DFT results

Formula; Symmetry; experiment; Method; Result
Zn3Sn2P4Te; Cmc21; -; HSE06; computed minimum direct band gap 0.84 eV
Al2TaO4N; Pnma; -; HSE06; "computed minimum direct band gap 4.03 eV; bandgap calculated with spin–orbit coupling (SOC) 4.02 eV"
GeSb3O6; P21; -; HSE06; computed minimum direct band gap 2.73 eV
Li5AgIn4Al2Te12; I-4; -; HSE06; computed minimum direct band gap 2.25 eV
Cs3VTe3S; Pnma; -; HSE06; computed minimum direct band gap 1.75 eV
LaBiOSe2; R-3m; -; HSE06; "computed minimum direct band gap 1.69 eV; bandgap calculated with spin–orbit coupling (SOC) 0.88 eV"
Li2Mg7H8Te4; I-4; -; HSE06; computed minimum direct band gap 3.40 eV
CuBe2CoO4; I-4; -; r2SCAN+U; computed minimum direct band gap 1.25 eV
ZnGaGeN3; C2221; ZnGaGeN3 (alloy, P63mc): band gap = 3.03 eV (diffuse reflectance); HSE06; "computed minimum direct band gap 2.89 eV; bandgap calculated with spin–orbit coupling (SOC) 2.89 eV"
Sr5V3O13; P-3; -; HSE06; computed minimum direct band gap 3.84 eV
Ba3MgTiWO9; P63mc; -; HSE06; "computed minimum direct band gap 4.44 eV; bandgap calculated with spin–orbit coupling (SOC) 4.38 eV; theoretical density 6.55 g cm⁻³; decomposition energy ΔEd (compound minus competing phases) 5 meV/atom"
Ti4O7 (tetratitanium heptaoxide); P1; -; r2SCAN+U; computed minimum direct band gap 0.66 eV